First-principles data

NiIn2O4 (space group Fd-3m), spins alternating (001) planes | PBEsol | maximum atom-resolved spin moment: 1.543 Bohr magnetons | E − E(FM start): 1.19 meV per Ni atom
V3Ta5N6 (space group C2/m, No. 12) | PBEsol+DMFT | largest paramagnetic-state d-shell local moment at long times: 0.379 Bohr magnetons | largest instantaneous d-shell magnetic moment: 1.842 Bohr magnetons | quasi-particle mass in units of the bare band mass: 1.302
Au3CuNi2Pt6Rh4 (space group P1, No. 1) | MACE-MPA-0 (machine-learned potential) | isotropic shear modulus μ (Hill approximation): 60.41 GPa | polycrystalline Young's modulus (Hill): 165.0 GPa | Voigt-Reuss-Hill Poisson ratio ν_VRH: 0.366 | longitudinal acoustic velocity (polycrystalline average): 4.186 km s⁻¹ | polycrystalline transverse sound velocity: 1.925 km s⁻¹ | Debye temperature (elastic): 261.9 K
Co5Ti3 (space group Cmmm, No. 65), +1% axial strain along [001] at fixed cross-section | PBEsol | mean density of states in a window of roughly ±0.2 eV centred on E_F: 0.660 states/eV per atom | spin polarisation of the electronic states near the Fermi level: -17.15 % | maximum atom-resolved spin moment: 0.465 Bohr magnetons | strain energy: 0.617 meV/atom | σ_uniaxial (tensile > 0): 3.078 GPa
Zn2Na2AsP (space group P-4m2, No. 115) | HSE06 | calculated electronic band gap: 1.01 eV
ZrSrTeO6 (space group P312, No. 149) | HSE06 | length of lattice vector a: 5.399 Å | lattice constant c: 5.302 Å | crystallographic density D_x: 4.993 g/cc | mean nearest-neighbor separation: 2.013 Å | shortest center-to-vertex distance in the O coordination polyhedron: 1.921 Å | longest O bond length in the first coordination shell: 2.098 Å
Ca3NiMnO6 (space group R-3c), -3.6% biaxial strain in the (11-20) plane | HSE06 (remark: not the ground state) | net magnetization: 0.45 Bohr magnetons per atom
TaW3S2Se6 (space group P-6m2) | HSE06+D3(BJ) | mean density of states in a window of roughly ±0.4 eV centred on E_F: 0.131 states/eV per atom
Pd9CrSc2 (space group P4/mmm, No. 123) | PET-OMat-S (machine-learned potential) | isotropic shear modulus μ (Hill approximation): 59.39 GPa | polycrystalline Young's modulus (Hill): 155.5 GPa | C11: 180.6 GPa | C12: 115.2 GPa | C13: 111.4 GPa | C33: 183.7 GPa
Cu2Ni7 (space group P-31m, No. 162) | PBEsol | polycrystalline transverse sound velocity: 3.155 km s⁻¹ | Debye temperature (elastic): 478.9 K
C14H22CuN4 (space group P-1, No. 2) | r2SCAN+D3(BJ) | cell parameter along the b axis: 8.827 Å | lattice constant c: 10.61 Å | crystallographic density D_x: 1.550 g/cc | mean nearest-neighbor separation: 1.136 Å | shortest center-to-vertex distance in the C coordination polyhedron: 1.080 Å | longest C bond length in the first coordination shell: 1.510 Å; vs measured: a = 7.916, b = 8.889, c = 10.77 Å (single crystal, 173 K, single-crystal diffraction, on the paper's own axes)
Na2LiF6 (space group P321, No. 150) | PBEsol+D3(BJ) (remark: doubtful: it includes the strain energy of another functional's geometry) | formation enthalpy: -1.60 eV per atom
RhGdP (space group I41md, No. 109) | PET-OMat-S (machine-learned potential) | formation enthalpy: -1.25 eV per atom
ZrAl2PbO6 (space group R32, No. 155) | WC (remark: doubtful: it includes the strain energy of another functional's geometry) | formation enthalpy: -2.71 eV per atom
SnZnY2O6 (space group C2/m, No. 12) | SevenNet-l3i5+D3(BJ) (machine-learned potential) | compression modulus: 132 GPa
Co4IrTi (space group F-43m, No. 216), [001] axis strained uniaxially by +2.4% | PBEsol | volume: 11.8 Å3/atom
CuAgIr4 (space group Amm2, No. 38), [010] axis strained uniaxially by +2.4% | r²SCAN | volume: 14.5 Å3/atom
AlScCl6, atomically thin sheet, both in-plane lattice constants changed by +0.75% | HSE06 | calculated direct band gap: 5.369 eV
Al5CuCo4 (space group P4/mmm, No. 123) | r²SCAN | formation enthalpy: -0.50 eV per atom
zircon-type hafnium silicate, +1% axial strain along [001] at fixed cross-section | MACE-MPA-0 (machine-learned potential) | strain energy: 1.662 meV/atom | σ_uniaxial (tensile > 0): 4.781 GPa
PbRu2Y3 (space group P4/mmm, No. 123) | HSE06 | formation enthalpy: -0.52 eV per atom
Ti3Sb (space group Pm-3n, No. 223), biaxially strained by -1.6% in the (001) plane | LDA | calculated electronic band gap: 0.00 eV; vs measured: unstrained Ti3Sb (A15, Pm-3n): band gap 0 eV (a metal, no gap)
Mg2Ni2Al (space group Immm), +6.75% shear strain between [001] and [100] | r²SCAN | mean nearest-neighbor separation: 2.470 Å | shortest center-to-vertex distance in the Al coordination polyhedron: 2.345 Å | longest Al bond length in the first coordination shell: 2.345 Å
VBaO3 (space group P21/m, No. 11), same cell size and shape as SrVO3 | PBEsol | net magnetization: 0.20 Bohr magnetons per atom